Calculated properties

RPBE predicts that WHfN₂ (P6̄m2) has a volume of 11 Å3/atom.

PBEsol gives In (I4/mmm) (at 1 GPa) a volume of 25 Å3/atom. In experiments on In (I4/mmm) at ambient pressure, the volume is 26.14 Å³/atom (diffraction).

PBE predicts that Au2S (Pn-3m) has a volume of 26 Å3/atom. Measurements on it find a volume of 21.09 Å³/atom (diffraction).

SevenNet-0 (machine-learned potential) gives V2AlC MAX phase (P63/mmc) a volume of 12 Å3/atom.

PBEsol gives cubic BAs (F4̄3m) (uniaxial [001] strain of +1.6%) a volume of 14 Å3/atom. In the lab, unstrained BAs (F-43m) shows a volume of 13.63 Å³/atom (diffraction).

revPBE gives cubic ReO₃ (P = 10 GPa) a volume of 13 Å3/atom. When ReO3 (Pm-3m) at ambient pressure is measured, the volume is 13.02 Å³/atom (diffraction).

r2SCAN gives Cs₂TeI₆ (Fm3̄m) (P = 0.5 GPa) a volume of 45 Å3/atom.

PBEsol gives Heusler ZrPd2Al (Fm-3m) a volume of 16 Å3/atom.

PBE gives ordered Mg₀.₂₅Cd₀.₇₅Ag (Im3̄m) a volume of 19 Å3/atom.

PET-OMAD-S (machine-learned potential) gives Hg₂Ge (Fm3̄m) a volume of 24 Å3/atom.

rev-vdW-DF2 gives NaCl-type YS ((001) in-plane biaxial strain of -1.6%) a volume of 20 Å3/atom. Experiment gives unstrained YS (Fm-3m) a volume of 20.65 Å³/atom (diffraction).

PET-OMat-S+D3(BJ) (machine-learned potential) gives cubic CeO₂ a volume of 13 Å3/atom. As measured, CeO2 (Fm-3m) has a volume of 13.20 Å³/atom (diffraction).

PET-OMAD-S (machine-learned potential) gives Li2O (Fm-3m) a volume of 8 Å3/atom. Experiment gives it a volume of 8.26 Å³/atom (diffraction).

Vashishta (force field) predicts that 3C-SiC (uniaxial [111] strain of +4.5%) has a volume of 11 Å3/atom. Measurements on unstrained SiC (F-43m) find a volume of 10.35 Å³/atom (diffraction).

PBEsol predicts that beta-cristobalite-type GeO₂ (I4̄2d) has a volume of 16 Å3/atom. Measurements on GeO2 (P42/mnm) find a volume of 9.26 Å³/atom (diffraction).

LDA predicts that wurtzite GaN (P63mc) has a volume of 11 Å3/atom. Experiment gives it a volume of 11.52 Å³/atom (diffraction).

PBE predicts that ordered ScAl₀.₅In₂.₅ (I4/mmm) has a volume of 22 Å3/atom.

PET-OMAD-S (machine-learned potential) gives rock-salt ScAs (Fm-3m) (-2% biaxial strain in the (001) plane) a volume of 19 Å3/atom. As measured, unstrained ScAs (Fm-3m) has a volume of 20.39 Å³/atom (diffraction).

PBEsol gives WC-type MoP (uniaxial [11̄00] strain of -0.75%) a volume of 14 Å3/atom. Measurements on unstrained MoP (P-6m2) find a volume of 14.35 Å³/atom (diffraction).

PBEsol gives Ta2Si (I4/mcm) a volume of 16 Å3/atom.

PBE gives VNbCN (P3m1) a volume of 10 Å3/atom.

PBEsol gives VPd₂ (Immm) a volume of 14 Å3/atom. In the lab, it shows a volume of 14.18 Å³/atom (diffraction).

PET-OMAD-S (machine-learned potential) gives Ba (Im3̄m) (P = 3 GPa) a volume of 45 Å3/atom. In the lab, Ba (Im-3m) at ambient pressure shows a volume of 63.44 Å³/atom (300 K, diffraction).

PBEsol gives B1 NaCl ((001) in-plane biaxial strain of -0.75%) a volume of 22 Å3/atom. In experiments on unstrained NaCl (Fm-3m), the volume is 22.43 Å³/atom (298 K, diffraction).